DFT results

SnOS (P3m1, no. 156)
functional: vdW-DF
V/N: 20.0 Å3/atom

orthorhombic Mg2SeSO8 (Amm2)
functional: SevenNet-0 (machine-learned potential)
V/N: 12.1 Å3/atom

Zr2SSe3, sheet
functional: PBEsol
EA: 5.62 eV

ordered AlAs<sub>0.25</sub>Sb<sub>0.75</sub> (I-42m, no. 121), biaxially strained by -1.2% in the (001) plane
functional: PET-OMAD-S (machine-learned potential)
V/N: 27.1 Å3/atom

KLi6BiO6 (R-3m), +1.5% uniaxial strain along [1-100], other dimensions held
functional: PBE
lowest zone-center optical phonon frequency (negative if imaginary): 77.63 cm-1
⟨ε<sub>∞</sub>⟩: 3.864
directionally averaged long-wavelength refractive index: 1.966

cadmium metastannate (CdSnO<sub>3</sub>) (R32, no. 155), biaxially strained by +1.5% in the (11-20) plane
functional: PBE0@PBE
theoretical bandgap energy: 2.53 eV
observed: unstrained CdSnO3 (Pnma): band gap = 3.0 eV (powder)

Sn2Ge2P2IBr, sheet
functional: HSE06
theoretical bandgap energy: 1.38 eV

ordered NiGe<sub>0.5</sub>Si<sub>0.5</sub> (Pmn2<sub>1</sub>, no. 31), +1% [100] uniaxial strain
functional: PET-OMAD-S (machine-learned potential)
V/N: 12.5 Å3/atom

Sc<sub>3</sub>SbSeTe<sub>5</sub> (Cm, no. 8)
functional: PBEsol
remark: doubtful
electron band mass: 0.38 m₀

aluminium orthovanadate (AlVO<sub>4</sub>) (I-4m2, no. 119), biaxially strained by -0.5% in the (100) plane
functional: PW91
hole effective mass (harmonic mean over directions): 1.898 m₀
energy relative to the unstrained structure: 0.536 meV/atom
average in-plane stress (tensile positive): -1.673 GPa

titanium monosilicide (TiSi) (Cmcm, no. 63)
functional: PBE
crystallographic density D<sub>x</sub>: 3.713 g/cc
average distance from each atom to its closest neighbor: 2.581 angstrom
a-axis lattice constant: 3.472 angstrom
unit-cell edge length b: 6.014 angstrom
unit-cell parameter c: 6.505 angstrom
mean bond length between the Ti site and its 10 nearest neighbours: 2.894 angstrom
observed: TiSi (orthorhombic, Pnma): density = 4.34 g/cm³ (printed as specific gravity)

Li2Sn2C3 (R3m)
functional: PBE+D3
V/N: 14.3 Å3/atom

ordered Mg<sub>0.5</sub>Zn<sub>0.5</sub>O (P-4m2, no. 115), biaxially strained by -1% in the (001) plane
functional: PBE
remark: without LO-TO splitting
highest phonon wavenumber at q = 0 (without LO–TO splitting): 522 cm-1

Hf<sub>5</sub>Ni<sub>9</sub>As<sub>7</sub> (Amm2, no. 38)
functional: PBE
enthalpy of formation: -0.64 eV atom⁻¹

BAl<sub>2</sub>PAs<sub>2</sub> (Imm2, no. 44)
functional: WC
electron band mass: 0.35 m₀

Cr<sub>5</sub>P<sub>4</sub>I<sub>4</sub> (P3m1, no. 156), biaxially strained by +1% in the (0001) plane
functional: PBEsol
electronic DOS in a window of about ±0.4 eV centered on the Fermi energy: 0.336 states/eV per atom
degree of spin polarisation around E<sub>F</sub>: 36.96 %
highest spin magnetic moment among all atomic sites: 2.505 μB
energy relative to the unstrained structure: 1.724 meV/atom
average in-plane stress (tensile positive): 1.261 GPa